Calculated properties

According to MS1, CuTiZr2 (P4/mmm, No. 123) has a density of states within about 0.2 eV of the Fermi level of 0.763 states/eV per atom and a mean Fermi velocity of 2.946 10⁵ m/s.
At the r2SCAN level, HfSnSi2O8 (P2/m, No. 10) shows a mean distance from the Hf site to its 6 nearest neighbours of 2.057 Å.
At the rVV10 level, ZnBeAt4 (C2, No. 5) shows a volume of 38.6 Å³ per atom.
At the PBEsol level, NiCoPd10 (I4/mmm, No. 139) shows a transverse speed of sound in a polycrystal of 2.476 km/s and an elastic Debye temperature of 343.9 K.
At the PBEsol level, Mg2EuAs2 (P-3m1) (-1.5% biaxial strain in the (0001) plane) shows a lattice constant a of 4.296 Å, a lattice constant c of 7.169 Å, a density of 5.077 g/cm³, a mean distance to the nearest neighbour of 2.708 Å, a shortest distance from As to its first shell of neighbours of 2.619 Å and a longest distance from As to its first shell of neighbours of 2.736 Å. Measurements on unstrained Mg2EuAs2 (P-3m1) find a = 4.393, c = 7.321 Å (X-ray diffraction).
At the HSE06 level, MgCdZnS3 (R3m) (+2% uniaxial strain along [11-20], other dimensions held) shows a theoretical band gap of 2.81 eV.
According to r2SCAN, BiBa4TeSBr (I-4m2, No. 119) has a formation energy of -1.98 eV per atom.
At the PBEsol level, Cu3AgIr (Cm, No. 8) (biaxial ε∥ = +1.2%, (001) plane) (remark: without LO-TO splitting) shows a highest zone-center phonon of 249 cm⁻¹.
According to PBEsol, Na2Li2CaP2 (R-3m) (-0.8% uniaxial strain along [1-100]) (remark: doubtful) has a mean electronic relative permittivity of 7.801 and a long-wavelength refractive index (mean over directions) of 2.793.
At the LDA level, AgCuCdSnSeS3 (P1) (remark: doubtful: the gap is so narrow that the bands may be crossed or inverted) shows a theoretical band gap of 0.02 eV.
According to HSE03, L12 GaFe3 has a magnetic moment of 2.05 μB per atom.
According to r²SCAN+rVV10, MgSnSe2 (P6_3mc, No. 186) has a volume of 28.1 Å³ per atom.